Task: estimate the HSEsol result for a WMo<sub>2</sub>Ge<sub>6</sub>(010) slab (Immm, No. 71) (8.2 Å film).
Answer: computed band gap E<sub>g</sub> 0.00 eV

When ZnS0.4Se0.6 (alloy, F-43m) is measured, the band gap is 2.83 eV (film, optical transmittance).
Task: estimate the AK13 result for the As<sub>Se</sub> defect (site 2 of 3) in ordered ZnS<sub>0.4</sub>Se<sub>0.6</sub> (Cm, No. 8) (1 in 9).
Answer: computed largest eigenvalue gap in the neighborhood of the Fermi level 2.550 eV and computed highest occupied to lowest unoccupied eigenvalue gap 0.000 eV

Task: estimate the HSE06 result for Sn2SSe2Te (C2/m).
Answer: computed largest eigenvalue gap in the neighborhood of the Fermi level 0.378 eV and computed highest occupied to lowest unoccupied eigenvalue gap 0.378 eV

Task: estimate the r²SCAN+rVV10 result for the (010) surface of TiV4Cr (C2/m) (6.2 Å film).
Answer: N(E) within ~0.2 eV of E<sub>F</sub> 1.339 states/eV per atom

Task: estimate the r²SCAN result for the (010) surface of Hg3ZnS4 (Cm) (10.1 Å film).
Answer: electron affinity 4.72 eV

Task: estimate the r²SCAN result for the neutral Hf<sub>Ga</sub> defect in Hf<sub>2</sub>WGa<sub>2</sub> (P4/mbm, No. 127) (30-atom cell).
Answer: average outward breathing displacement of the defect's nearest neighbours 0.083 Å and largest atomic shift in the host crystal 0.140 Å

Task: estimate the mTASK result for a monoclinic AlNbO<sub>4</sub>(110) slab (7.2 Å film).
Answer: valence band maximum below the vacuum level 7.22 eV

Task: estimate the r²SCAN+SOC result for the neutral La<sub>Rh</sub> defect in LaRh<sub>2</sub>Zn<sub>3</sub> (P6/mmm, No. 191) (36-atom cell, from the pure elements) (remark: doubtful: it includes the strain energy of another functional's geometry).
Answer: E<sub>form</sub> 2.25 eV

Q: What does r²SCAN+rVV10 give for a neutral Al vacancy (next to 6 Al, 4 Cu and 4 Ir) in Ru3IrCu2Al6 (P4/mmm) (48-atom cell)?
A: The N(E) within ~0.4 eV of E<sub>F</sub> is 0.452 states/eV per atom.

Q: What does AM05 give for Cd substituting for Ga in La2GaAl5 (Amm2) (1 in 4)?
A: The N(E) within ~0.4 eV of E<sub>F</sub> is 0.380 states/eV per atom.

Task: estimate the HSE06 result for B substituting for N (next to 6 V) in Ti2V2CN3 (R-3m) (1 in 12).
Answer: N(E) within ~0.4 eV of E<sub>F</sub> 0.306 states/eV per atom

Q: What does PBEsol give for the (001) surface of LiUN2 (I41/amd) (8.3 Å film)?
A: The avg. NN distance r<sub>NN</sub> is 2.181 Å, the film thickness measured between the outermost atomic centers is 5.572 Å and the smallest interatomic separation is 2.164 Å.

Q: What does LDA give for a sheet of CrPO5 (P4/n) (1 layer)?
A: The maximum local spin moment is 1.077 μB.

Task: estimate the r²SCAN result for Hf substituting for Au in A15 Ta3Au (Pm-3n) (1 in 8).
Answer: unit cell dimension a 5.225 Å, avg. dopant–NN distance (12 neighbors) 2.918 Å and ΔV/V (per-atom volumes) 0.832 %

Q: What does r²SCAN+D3(BJ) give for the neutral Nb<sub>W</sub> defect (site 1 of 2) in NbWS<sub>4</sub> (R3m, No. 160) (36-atom cell)?
A: The N(E) within ~0.4 eV of E<sub>F</sub> is 0.444 states/eV per atom.

Q: What does PBEsol give for the neutral V<sub>Se</sub> defect (next to 4 Pb and 2 Sn) in MgPb<sub>2</sub>Sn<sub>2</sub>Se<sub>5</sub> (Imm2, No. 44) (30-atom cell, from the pure elements)?
A: The E<sub>form</sub> is 1.99 eV.

Task: estimate the r²SCAN result for CdCuSi<sub>2</sub>P<sub>4</sub> (I-4, No. 82).
Answer: mean atomic volume 19.4 Å3/atom

Task: estimate the SOGGA result for a neutral Ti vacancy in TiNb2Ga4 (I4/mmm) (28-atom cell, from the pure elements) (remark: doubtful: it includes the strain energy of another functional's geometry).
Answer: E<sub>form</sub> 2.60 eV

Task: estimate the HSE06 result for a Sn atom occupying a Ge lattice site in Ge1 Li2 S4 Zn1 (Pc) (sublattice concentration 1/4).
Answer: energy of substitution 0.03 eV

Task: estimate the r²SCAN+D3(BJ)-ATM result for Zr2TiAl (Fm-3m).
Answer: net spin moment 0.62 μB per atom

Q: What does mBEEF give for the neutral Ge<sub>i</sub> defect in Fr<sub>2</sub>GeAs<sub>2</sub> (C2/c, No. 15) (30-atom cell, from the pure elements) (remark: doubtful: it includes the strain energy of another functional's geometry)?
A: The E<sub>form</sub> is 2.01 eV.

Q: What does r²SCAN give for the Mn<sub>Zr</sub> defect in WC-type ZrTe (1 in 18)?
A: The N(E) within ~0.4 eV of E<sub>F</sub> is 0.311 states/eV per atom, the degree of spin polarisation around E<sub>F</sub> is 18.03 %, the cell spin magnetic moment is 3.763 μB and the maximum local spin moment is 4.305 μB.

Task: estimate the HISS result for Hf substituting for Ta (14-fold site) in Ta8V (I4/mmm) (1 in 24).
Answer: N(E) within ~0.4 eV of E<sub>F</sub> 1.098 states/eV per atom

Q: What does optB88-vdW give for the neutral V<sub>Si</sub> defect (next to 3 C and 1 Ge) in Si<sub>4</sub>C<sub>3</sub>Ge (Pmn2<sub>1</sub>, No. 31) (32-atom cell, from the pure elements) (remark: doubtful: it includes the strain energy of another functional's geometry)?
A: The E<sub>form</sub> is -0.04 eV.